Calculated properties

AlNbO₄ in F4̄3m by MS2 → volume 23.6 Å³ per atom
Ba2Ag2SeTeF2 in P4mm, +3% biaxial strain in the (100) plane, other dimensions held by DFT (r2SCAN) → lowest zone-center optical phonon frequency (negative if imaginary) 28.15 cm^-1
La₆Sn₂ON in Fm3̄m by HSE12s → isotropic aggregate VP 4.374 km/s, transverse wave speed cT in a polycrystalline solid 2.489 km/s, ΘD (elastic) 277.4 K
Al₂GeO₅ in Cmcm by DFT (r2SCAN) → lowest zone-center optical phonon frequency (negative if imaginary) 162.3 cm^-1, orientationally averaged electronic relative permittivity εr,∞ 3.180, directionally averaged long-wavelength refractive index 1.783
Cu₂ZnI₄ in P4̄2m by DFT (LDA) → hole effective mass mh* harmonically averaged over directions 0.487 mₑ, isotropic shear modulus μ (Hill approximation) 15.62 GPa, Hill-averaged Young's modulus 40.62 GPa, C11 47.16 GPa, C12 26.85 GPa
ScAlGa in I4/mmm by PET-OMat-S (machine-learned potential) → volume 18.6 Å³ per atom
Sr₂BN₂H in R3̄m, keeping the Ba₂BN₂H lattice by DFT (r2SCAN) → theoretical lowest direct bandgap 3.076 eV
InB₃N₂As₂ in P3m1 by r²SCAN+SOC → near-Fermi-level density of states (DOS, window half-width ≈ 0.2 eV) 0.056 states/eV per atom
Li₂PbF₆ in P3̄1m by SevenNet-0 (machine-learned potential) → ΔEf -2.39 eV/atom
MgCd3SeTe3 in P3m1, -0.75% uniaxial strain along [11-20] by hybrid DFT (HSE06) → unit-cell parameter a 4.553 Å, c lattice constant 14.89 Å, density 5.142 g/cm3, mean nearest-neighbour (NN) spacing 2.756 Å, shortest Cd–neighbor distance in the first coordination shell 2.664 Å, d_max from Cd to its first coordination shell 2.847 Å
Mg2Hg4Se5S in Cm by hybrid DFT (HSE06) → shortest Se–neighbor distance in the first coordination shell 2.572 Å, d_max from Se to its first coordination shell 2.681 Å
TiMo₃Si₂C₆ in P3m1, +0.75% axial strain in the [0001] direction by r²SCAN+rVV10 → near-Fermi-level density of states (DOS, window half-width ≈ 0.4 eV) 0.415 states/eV per atom
L13 Pt₃Cu by DFT (PBEsol) (remark: doubtful) → average Fermi velocity 4.726 10⁵ m/s
Ba2Sr2Mg4Si3Ge in I4mm by DFT (r2SCAN) → volume 27.3 Å³ per atom
KLuS₂ in P3̄m1 by mBEEF → theoretical E_gap 3.08 eV [measured: KLuS2 (R-3m): optical gap 4.03 eV (at room temperature, by photoluminescence excitation, on Eu-doped single-crystalline platelets)]
AgInSe₂ in R3̄m by rMS-RPBEl → ΔEf -0.24 eV/atom [measured: AgInSe2 (I-42d): formation enthalpy -241.8 kJ/mol]